{"compound": "TiYO3", "space_group": "P3m1, no. 156", "system": "P = 10 GPa", "experiment": "TiYO3 (Pnma): ordered moment 0.753 μB (for Ti, the component along the 7.6 Å axis, at 2 K, by neutron diffraction, on a powder)", "method": "r2SCAN", "average DOS within approximately ±0.2 eV of the Fermi level [states/eV per atom]": 0.326, "spin polarization near E_F [%]": 100, "max. atomic spin moment m_s [μ_B]": 0.912}
{"compound": "CaMg2Sb2", "space_group": "P-3m1, no. 164", "system": "+1.5% biaxial strain parallel to (0001), zero out-of-plane strain", "method": "PBEsol", "remark": "without LO-TO splitting", "highest optical phonon frequency at Γ [1/cm]": 238}
{"compound": "α-tin monoxide", "space_group": "P4/nmm, no. 129", "system": "under biaxial strain of -2.25% in the (001) plane", "method": "rev-vdW-DF2", "average DOS within approximately ±0.2 eV of the Fermi level [states/eV per atom]": 0.056}
{"compound": "InAuAl2P4", "space_group": "Pmm2, no. 25", "system": "ε_[010] = -1.6%, uniaxial", "method": "GFN1-xTB (tight binding)", "E_strain [meV/atom]": 0.885, "longitudinal stress in uniaxial tension (+) or compression (−) [GPa]": -0.842}
{"compound": "Ti5AlI2", "space_group": "I4/mmm, no. 139", "system": "ε_[001] = -3%, uniaxial", "method": "LDA", "V/N [Å³ per atom]": 20.4}
{"compound": "SiGe", "space_group": "P3m1", "experiment": "Si0.5Ge0.5 (alloy, amorphous): optical gap 1.45 eV (film, hydrogenated a-Si,Ge:H, about 50 at.% Ge, glow discharge, Tauc plot)", "method": "r2SCAN", "computed bandgap energy [eV]": 0.51}
{"compound": "Cu", "space_group": "Fm-3m", "system": "-1.5% biaxial strain in the (110) plane", "method": "PET-OMAD-S (machine-learned potential)", "E_strain [meV/atom]": 4.131, "average in-plane normal stress (+ tensile, − compressive) [GPa]": -3.894}
{"compound": "Hf2ZrNbN4", "space_group": "Cmmm, no. 65", "method": "PBE", "remark": "doubtful: it includes the strain energy of another functional's geometry", "ΔE_f [eV/atom]": -1.56}